Computed values

Crystal & Symmetry & Case & Theory & Remark & Result & measured \\
\hline
Na2H4AlO4Cl & P4/nmm & neutral missing sodium atom (v(Na)), 48 atoms/cell & HSE06 & - & calculated largest E_g near the Fermi energy 5.929 eV; calculated energy gap between occupied and unoccupied states 0.034 eV; total spin magnetic moment of the cell 1 μ_B; maximum site-projected spin moment 0.152 μ_B & - \\
Rb2KNbO4 & I-42m & Ca substituting for K, 1 in 4 & sX-LDA & - & calculated largest E_g near the Fermi energy 3.896 eV; calculated energy gap between occupied and unoccupied states 0.000 eV & - \\
MnZn3Te4 & P-42m & antimony substitutional on tellurium (Sb(Te)), 1 out of 16 & HSE06 & - & calculated largest E_g near the Fermi energy 1.602 eV; calculated energy gap between occupied and unoccupied states 0.000 eV; maximum site-projected spin moment 4.422 μ_B & - \\
PbSn4Te5 & C2/m & - & HSE06 & - & calculated largest E_g near the Fermi energy 0.282 eV; calculated energy gap between occupied and unoccupied states 0.282 eV & - \\
MgTa2O6 (magnesium ditantalate) & P4_2/mnm & - & LDA & - & calculated largest E_g near the Fermi energy 2.760 eV; calculated energy gap between occupied and unoccupied states 2.760 eV & optical gap 4.28 eV (at an unstated temperature, from the absorption edge in transmission, on a single crystal) \\
CdIn2O4 (cadmium indium oxide) & I4_1/amd & beryllium substitutional on indium (Be(In)), 1 out of 8 & HSE06 & - & calculated largest E_g near the Fermi energy 1.654 eV; calculated energy gap between occupied and unoccupied states 0.224 eV; total spin magnetic moment of the cell 1 μ_B; maximum site-projected spin moment 0.405 μ_B & - \\
BiTaO4 (bismuth orthotantalate) & P-1 & ruthenium substitutional on tantalum (Ru(Ta)) (site 1 of 2), 1 out of 4 & HISS & - & calculated largest E_g near the Fermi energy 2.674 eV; calculated energy gap between occupied and unoccupied states 2.674 eV; total spin magnetic moment of the cell 3 μ_B & undoped BiTaO4 (P-1): band gap 3.06 eV (powder, UV-vis diffuse reflectance) \\
Ag4HgGe2S7 & Cc & I substituting for S (site 2 of 7), 1 in 14 & HSE06 & doubtful & calculated largest E_g near the Fermi energy 0.955 eV & - \\
ZrV2O7 & Pa-3 & - & HSE06 & - & calculated largest E_g near the Fermi energy 4.051 eV; calculated energy gap between occupied and unoccupied states 4.051 eV & optical gap 2.05 eV (ceramic, 298 K, UV-vis absorption) \\
Mg3Cd3Se2Te4 & P3m1 & In substituting for Cd (site 1 of 3), 1 in 9 & HSE06 & - & calculated largest E_g near the Fermi energy 1.138 eV; calculated energy gap between occupied and unoccupied states 0.000 eV & - \\
Cd2Zn4SSe5 & Cm & aluminum substitutional on zinc (Al(Zn)) (site 4 of 4), 1 out of 12 & WC & - & calculated largest E_g near the Fermi energy 0.821 eV; calculated energy gap between occupied and unoccupied states 0.000 eV & - \\
Tl6SI4 & P4/mnc & neutral I vacancy, 44-atom cell & HSE06 & doubtful: a missing or small moment may come from starting with too little spin, or none & calculated largest E_g near the Fermi energy 1.945 eV; calculated energy gap between occupied and unoccupied states 0.000 eV & undoped Tl6SI4 (P4/mnc): band gap 2.04 eV (direct) \\